{"compound": "cubic SrTiO3", "space_group": "Pm-3m", "system": "-1% biaxial strain in the (111) plane", "method": "GW (G0W0@PBE)", "calculated band-gap energy [eV]": 3.36, "experimental value": "unstrained SrTiO3 (perovskite, Pm-3m): band gap 3.25 eV (ellipsometry)"}
{"compound": "Fe₂VAs₃O₁₂", "space_group": "Cmm2", "method": "r2SCAN", "largest on-site spin moment [μB]": 4.110}
{"compound": "ordered MgCl₁.₅Br₀.₅", "space_group": "P3m1", "method": "PET-MAD-S 1.6+D3(BJ) (machine-learned potential)", "lowest zone-center optical phonon frequency (negative if imaginary) [1/cm]": 31.80}
{"compound": "Ba₂TiSnO₆", "space_group": "P4/mmm", "system": "ε_[110] = +1.5%, uniaxial", "method": "PET-OMat-S (machine-learned potential)", "cell volume per atom [A^3/atom]": 14.0}
{"compound": "Ir₂CoAl₃", "space_group": "C2/m", "method": "r2SCAN", "remark": "doubtful", "near-Fermi-level density of states (DOS, window half-width ≈ 0.4 eV) [states/eV per atom]": 0.266, "degree of spin polarisation around E_F [%]": 46.70}
{"compound": "LaYAl₂O₆", "space_group": "P3̄m1", "method": "revTPSS", "hole eff. mass (directional harmonic avg.) [m_0]": 1.645}
{"compound": "zinc-blende GaAs", "space_group": "F-43m", "method": "PBE+D3(BJ)", "cell volume per atom [A^3/atom]": 23.2, "experimental value": "volume 22.59 Å³/atom (diffraction)"}
{"compound": "MgLi", "space_group": "R3̄m", "method": "SevenNet-l3i5 (machine-learned potential)", "cell volume per atom [A^3/atom]": 21.2}
{"compound": "Nd₂NiO₄", "space_group": "I4/mmm", "method": "SevenNet-0 (machine-learned potential)", "cell volume per atom [A^3/atom]": 13.8, "experimental value": "volume 12.96 Å³/atom (diffraction)"}
{"compound": "Mn₂As", "space_group": "P4/nmm", "system": "ε_[110] = -1.2%, uniaxial", "method": "PBEsol", "cell volume per atom [A^3/atom]": 13.0, "experimental value": "unstrained Mn2As (P4/nmm): volume 14.86 Å³/atom (diffraction)"}
{"compound": "Al5InSb4As2", "space_group": "Cm", "method": "PBEsol", "calculated direct band gap [eV]": 0.502}
{"compound": "Al4NPAs2", "space_group": "Cm", "system": "-3% biaxial strain in the (001) plane", "method": "r2SCAN", "cell volume per atom [A^3/atom]": 17.9}
{"compound": "Y3Sc2AlN6", "space_group": "Cm", "system": "+0.8% biaxial strain in the (100) plane", "method": "r2SCAN", "E_strained − E_unstrained [meV per atom]": 1.766, "average of the two in-plane principal stresses (tension taken as positive) [GPa]": 2.916}
{"compound": "Cr₃FeO₆", "space_group": "R3", "method": "PBEsol+U", "remark": "doubtful", "electron effective mass [m_0]": 6.42}
{"compound": "Zn4S3Se", "space_group": "P3m1", "method": "LDA", "ΔE_f [eV/atom]": -0.87}
{"compound": "Sn₂GeSiO₈", "space_group": "I4̄", "method": "HSE06@PBE", "calculated direct band gap [eV]": 3.414}